First-principles data

| Formula | Space group | Case | Method | Remark | Result | experimental value |
|---|---|---|---|---|---|---|
| zinc-blende AlAs(110) surface | No. 216 | 10.1-Å-thick slab | PBE+D3(BJ) | - | E_vac − E_VBM 5.30 eV | AlAs (F-43m): ionisation energy 6 eV |
| BaCuP(11-20) surface | No. 194 | 4.2-Å-thick slab | PW91 | - | E_vac − E_VBM 2.44 eV | - |
| C49-TiSi2(001) surface | - | 10.7-Å-thick slab | DFT-PBE | - | near-Fermi-level density of states (DOS, window half-width ≈ 0.2 eV) 0.318 states/eV per atom | - |
| B3N2P | No. 8 | neutral boron on the phosphorus site (BP) (site 2 of 2), 36-atom host supercell, chemical potentials taken from the elemental phases | SevenNet-l3i5 (machine-learned potential) | - | E_f -0.48 eV | - |
| BiSi2NbO8(100) surface | No. 119 | 10.3-Å-thick slab | DFT-PBE | - | calculated band-gap energy 1.77 eV | - |
| NiSi(001) surface | No. 59 | 9.4-Å-thick slab | PW91 | - | work function Φ 4.19 eV | NiSi (Pnma): work function 4.84 eV |
| Hf2N2S(11-20) surface | No. 194 | 3.6-Å-thick slab | DFT-PBEsol | - | E_vac − E_VBM 5.50 eV | - |
| rock-salt SrTe(110) surface | No. 225 | 9.5-Å-thick slab | PW91 | doubtful: it includes the strain energy of another functional's geometry | surface energy per unit area 0.56 J/m² | - |
| Cu5Ag3 | No. 139 | - | r²SCAN+D3(BJ)-ATM | - | near-Fermi-level density of states (DOS, window half-width ≈ 0.4 eV) 0.292 states/eV per atom | - |
| PbS | No. 186 | - | PW91 | - | calculated Eg^dir 1.106 eV | PbS (rocksalt, Fm-3m): smallest direct gap 0.41 eV (300 K, direct) |
| Si2CGe(11-20) surface | No. 160 | 3.5-Å-thick slab | WC | - | E_vac − E_VBM 4.75 eV | - |
| ordered In0.4Ga0.2Al0.4As | No. 8 | - | DFT-PBEsol | - | B0 64 GPa | - |
| Na3SbO4 | No. 218 | tin replacing antimony (SnSb), 1 out of 4 | r²SCAN+rVV10 | doubtful: it includes the strain energy of another functional's geometry | substitution energy E_sub 2.47 eV | - |
| wurtzite-derived MgGeN2(100) surface | - | 13.8-Å-thick slab | r²SCAN+D3(BJ)-ATM | - | surface energy per unit area 2.02 J/m² | - |
| Sn4Si4C5Ge3 | Pm | N substituting for C (next to 2 Si and 2 Sn), 1 in 10 | DFT (LDA) | doubtful: it includes the strain energy of another functional's geometry | substitution energy E_sub -1.31 eV | - |
| VNbSe4(100) surface | No. 65 | 4.3-Å-thick slab | MACE-MPA-0 (machine-learned potential) | - | surface energy per unit area 0.55 J/m² | - |
| 3R-WS2 | - | 2D sheet, thickness 1 layer | DFT (LDA) | - | electron affinity χ 4.02 eV | - |
| Ti7WC4 | No. 160 | neutral carbon interstitial (C_i), 24-atom host supercell, chemical potentials taken from the elemental phases | DFT-PBE | doubtful: it includes the strain energy of another functional's geometry | E_f -1.98 eV | - |
| FeCu | P4/mmm | - | DFT-PBE | - | volume 12.0 A^3/atom | - |
| w-AlN | - | - | CHGNet 0.3.0 (machine-learned potential) | - | volume 10.6 A^3/atom | volume 10.43 Å³/atom (diffraction) |
| Sn | - | (001)-oriented slab, thickness ~9 Å, As replacing the outermost Sn atoms | WC | - | near-Fermi-level density of states (DOS, window half-width ≈ 0.2 eV) 0.632 states/eV per atom | - |
| SbI3Cl7F | No. 1 | - | r²SCAN+rVV10 | doubtful: it includes the strain energy of another functional's geometry | excess enthalpy over a mechanical mixture of P-1 SbI3Cl8 and P-1 SbI3F8 -5.939 meV atom⁻¹ | - |
| CoFe | Imma | (001) surface, 15.9 Å film | DFT (LDA) | - | calculated band-gap energy 0.00 eV | bulk CoFe (phase not stated): band gap 0 eV (metallic, no gap) |
| ordered Hf0.5Zr0.5Se2 | No. 12 | 2D sheet, 2L | DFT-PBEsol | - | calculated band-gap energy 0.24 eV | - |